First-principles data

We ran r²SCAN on Pd2YBaP2 (space group P-3m1) and found that its phonon-limited resistivity at 300 K is 21.2 μΩ cm.
We ran rVV10 on HgSbS3 (space group Cmc21) and found that its lowest optical phonon at the zone centre (negative if imaginary) is -42.89 cm⁻¹.
We ran PET-MAD-S 1.6 (machine-learned potential) on Rh3Ru (space group Pmmm) and found that its shear modulus (Hill average) is 159.2 GPa, its Young's modulus (Hill average) is 394.9 GPa, its Poisson's ratio (Hill average) is 0.240, its longitudinal speed of sound in a polycrystal is 6.098 km/s, its transverse speed of sound in a polycrystal is 3.566 km/s and its elastic Debye temperature is 493.4 K. When Rh0.75Ru0.25 (alloy, Fm-3m) is measured, the Debye temperature is 396.9 K (calorimetric, from 1.4 to 4.2 K data, low-temperature specific heat).
When FeNb5 (space group P4/mmm) (+0.8% biaxial strain in the (001) plane) is calculated with HSE, the magnetic moment is 0.08 μB per atom.
When KRb3Br4F4 (space group Amm2) is calculated with SevenNet-0 (machine-learned potential), the volume is 27.9 Å³ per atom.
We ran PET-OMat-S (machine-learned potential) on orthorhombic NiSe2 and found that its volume is 18.1 Å³ per atom. Measurements on NiSe2 (Pa-3) find a volume of 17.67 Å³/atom (diffraction).
When KNaCa2I2Br4 (space group Amm2) is calculated with GGA-PBEsol, the electron effective mass is 0.34 electron masses.
We ran GGA-PBEsol on Cu2CaP (space group I-4m2) and found that its bulk modulus is 84 GPa.
We ran r²SCAN on NbNO (space group C2/m) and found that its mean electronic relative permittivity is 7.980 and its long-wavelength refractive index (mean over directions) is 2.825.
We ran MACE-MPA-0 (machine-learned potential) on η-AuSn4 (space group Ccce) (+1.6% uniaxial strain along [001], other dimensions held) and found that its lowest optical phonon at the zone centre (negative if imaginary) is 14.96 cm⁻¹.
We ran r²SCAN on GeHfO3 (space group R3m) and found that its density is 7.139 g/cm³, its mean distance to the nearest neighbour is 1.983 Å, its lattice constant a is 5.762 Å, its lattice constant c is 7.258 Å and its mean distance from the Ge site to its 3 nearest neighbours is 1.977 Å.
When GaZn2AgTe4 (space group I-42m) is calculated with r²SCAN, the lowest optical phonon at the zone centre (negative if imaginary) is 43.22 cm⁻¹.